When cubic Na2S is calculated with PBE+D3, the B_0 is 32 GPa. Experiment gives it a bulk modulus of 49.4 GPa (antifluorite, isothermal, literature value used as model input).
We ran HSE06 on B2 RuAl and found that its net magnetic moment μ is 0.00 μ_B/atom.
We ran optB88-vdW on CeTe3 in Cmcm and found that its heat of formation is -1.01 eV/atom.
When TbInO3 in P63cm is calculated with RPBE, the a-axis length is 6.436 Å and the lattice parameter c is 12.479 Å. As measured, it has a = 6.309, c = 12.307 Å (273 K, diffraction).
When cubanite (CuFe2S3) is calculated with AM05 (remark: it relaxed far from the starting structure), the m_spin(Fe) is 0.94 Bohr magnetons. As measured, it has an ordered moment of 3.2 μB (orthorhombic cubanite, single crystal, for Fe, neutron diffraction).
We ran vdW-DF-cx on CaMgSi in Pnma and found that its a-axis length is 7.410 Å, its lattice parameter b is 4.410 Å and its lattice parameter c is 8.257 Å. In the lab, it shows a = 7.482, b = 4.432, c = 8.313 Å (on the paper's own axes).
When sulvanite Cu3NbSe4 in P-43m (geometry: r2SCAN) is calculated with an optimally tuned hybrid with spin-orbit coupling, the calculated lowest direct bandgap is 3.00 eV. Experiment gives it a smallest direct gap of 2.45 eV (powder, optical absorption).
We ran PBE on KPb2Cl5 in P21/c (remark: it relaxed far from the starting structure) and found that its isotropic shear modulus is 9.05 GPa, its tensile modulus (isotropic) is 22.8 GPa, its isotropic transverse contraction ratio is 0.261, its C11 is 33.4 GPa, its C12 is 9.3 GPa and its C13 is 15.1 GPa. In the lab, it shows a shear modulus of 14.3 GPa (monoclinic, G66 component) and a Young's modulus of 24.9 GPa (E2, approximate).
When K2SiO3 in P21/c is calculated with r2SCAN, the volume per atom is 16.7 Å³ per atom. Experiment gives it a volume of 16.80 Å³/atom (diffraction).
When fluorite EuF2 is calculated with PBEsol+U, on the crystal relaxed again in that, the ω_max(Γ) with LO-TO splitting is 349 cm^-1 and the ω_LO(Γ) is 349 cm^-1. Experiment gives it a zone-centre LO phonon of 347 cm⁻¹ (fluorite, 298 K).
We ran optB88-vdW on zircon-type LuVO4 in I41/amd and found that its a-axis length is 7.056 Å and its lattice parameter c is 6.252 Å. As measured, it has a = 7.023, c = 6.231 Å (298 K, diffraction).
We ran r2SCAN on Pb3(B3O7)(NO3) in Pnma and found that its cohesion energy is 5.28 eV/atom.